r²SCAN run on LiFeGeO4 (P6222, hexagonal) finished: max. atomic spin moment m_s = 4.070 μB
PBE+U run on Tl2CrO3 (Cmcm) finished: max. atomic spin moment m_s = 2.130 μB
PBE+D3 run on monoclinic CuF2, -4.5% axial strain in the [001] direction (remark: not the ground state) finished: max. atomic spin moment m_s = 0.726 μB; vs experiment: CuF2 (P21/c): ordered moment 0.75 μB (for Cu, at 1.9 K, by neutron diffraction, on a powder)
r²SCAN run on BaSrMn4O8 (barium strontium manganese oxide) (Immm, orthorhombic) finished: max. atomic spin moment m_s = 3.550 μB
PBE+U run on BaFe2HfO6 (barium iron hafnium oxide) (R3, rhombohedral), (0001) biaxial strain, ε = -3.6% finished: max. atomic spin moment m_s = 3.980 μB
r²SCAN run on Ni5CrO8 (nickel chromium oxide) (R-3m, rhombohedral) finished: max. atomic spin moment m_s = 2.660 μB
r²SCAN run on Li4MnCo3O8 (lithium manganese cobalt oxide) (R-3m, rhombohedral) (remark: doubtful: the run may have ended in a false, metastable or unconverged electronic or spin state) finished: max. atomic spin moment m_s = 2.847 μB
PBE+U run on intermetallic Li4EuLu3Sn4 (P63mc, hexagonal) finished: max. atomic spin moment m_s = 6.740 μB
GGA-PBE run on Sc5Mn2B7 (scandium manganese boride) (Cmmm, orthorhombic) finished: max. atomic spin moment m_s = 0.640 μB
r²SCAN run on Rb2MnSnO3 (Pnma) finished: max. atomic spin moment m_s = 4.340 μB
GGA-PBE run on Sc5Cr2C7 (Cmmm) finished: max. atomic spin moment m_s = 0.000 μB
GGA-PBE run on Mn4SeTe3 (P4mm, tetragonal), (001) biaxial strain, ε = +1% finished: max. atomic spin moment m_s = 3.630 μB
PBE+U run on BaSb2Fe2O7 (R32, rhombohedral) finished: max. atomic spin moment m_s = 4.170 μB
r²SCAN run on Mn2SbO6 (P42/mnm, tetragonal) finished: max. atomic spin moment m_s = 3.430 μB
PBE+U run on Pb3VO4F (I4/mcm) finished: max. atomic spin moment m_s = 1.840 μB
LDA run on K2NiF4 (potassium nickel fluoride) (I4/mmm, tetragonal) finished: max. atomic spin moment m_s = 1.671 μB; vs experiment: ordered moment 2 μB (K2NiF4 type, for Ni)